{"formula": "LaMnFeSi2", "sg": "I-4m2", "xc": "r2SCAN", "volume [Å³ per atom]": 17.5}
{"formula": "elpasolite Cs2NaLaF6", "xc": "r2SCAN", "volume [Å³ per atom]": 19.8}
{"formula": "Ba2FeTcO6", "sg": "P4/mmm", "xc": "r2SCAN+U", "volume [Å³ per atom]": 13.0}
{"formula": "TbRh2CuB2", "sg": "Cmmm", "xc": "r2SCAN", "volume [Å³ per atom]": 12.7}
{"formula": "BaSF", "sg": "C2/m", "xc": "r2SCAN+rVV10", "volume [Å³ per atom]": 22.3, "experiment": "volume 22.68 Å³/atom (293 K, diffraction)"}
{"formula": "CeMoN3", "sg": "R-3c", "xc": "r2SCAN", "volume [Å³ per atom]": 12.1}
{"formula": "scandium oxybromide (ScOBr)", "sg": "Pmmn", "xc": "rev-vdW-DF2", "volume [Å³ per atom]": 20.3, "experiment": "volume 20.36 Å³/atom (293 K, diffraction)"}
{"formula": "PbPdO3", "sg": "Fd-3m", "xc": "PBEsol", "volume [Å³ per atom]": 13.4}
{"formula": "Rb2CuTaSe4", "sg": "Fddd", "xc": "PBE", "volume [Å³ per atom]": 32.8, "experiment": "volume 31.01 Å³/atom (diffraction)"}
{"formula": "ZrNb3O6", "sg": "R-3", "case": "no spin", "xc": "r2SCAN", "volume [Å³ per atom]": 14.1}
{"formula": "ordered Mg0.5Zn0.5O", "sg": "I-42d", "xc": "HSE06", "volume [Å³ per atom]": 11.9}
{"formula": "UB9", "sg": "R-3m", "xc": "PBE", "volume [Å³ per atom]": 8.5}
{"formula": "Ba5In4Te4S7", "sg": "Imm2", "xc": "PBE", "volume [Å³ per atom]": 32.8, "experiment": "volume 31.43 Å³/atom (293 K, diffraction)"}
{"formula": "Eu2H2O", "sg": "P-3m1", "xc": "r2SCAN", "volume [Å³ per atom]": 14.7}
{"formula": "KAl(CO3)2", "sg": "R-3", "xc": "PBE", "volume [Å³ per atom]": 11.9}
{"formula": "Ba3Ni2FeO8", "sg": "P21/m", "xc": "r2SCAN+U", "volume [Å³ per atom]": 13.8}